compound, space group, observed, method, volume [Å³/atom]
Co2(AsO4)Cl, P21/m, volume = 13.98 Å³/atom (diffraction), r2SCAN, 13.9
Th2Zn17-type samarium iron nitride, -, -, r2SCAN, 12.6
MgOsO4, Cmmm, -, r2SCAN, 10.8
Nb2TeSe2, P21/m, -, r2SCAN, 22.3
orthorhombic dicalcium germanide, -, Ca2Ge (P63mc): volume = 31.39 Å³/atom (diffraction), r2SCAN, 27.7
bixbyite scandium oxide, -, volume = 11.92 Å³/atom (diffraction), r2SCAN, 11.9
hafnium tritelluride, P21/m, -, rev-vdW-DF2, 28.8
Ni2HfO4, Fd-3m, -, r2SCAN+U, 11.2
ThTc2Si2, I4/mmm, -, r2SCAN, 17.8
Ba2MnTe3, Pnma, volume = 36.36 Å³/atom (diffraction), r2SCAN+rVV10, 36.5
RbCu2S3, Cmcm, -, r2SCANh, 21.9
Mg2CdTeSe2, Cmc21, -, r2SCAN, 29.2
wurtzite-stannite Cu2MgSiS4, -, "volume = 18.83 Å³/atom (293 K, diffraction)", r2SCAN, 18.6
Fe3Ni13, P-6m2, -, r2SCAN, 10.8
Cu3Ga3Te4Se2, C2, -, r2SCAN+rVV10, 25.1
grattarolaite (Fe3O3(PO4)), -, volume = 11.54 Å³/atom (diffraction), r2SCAN+U, 11.6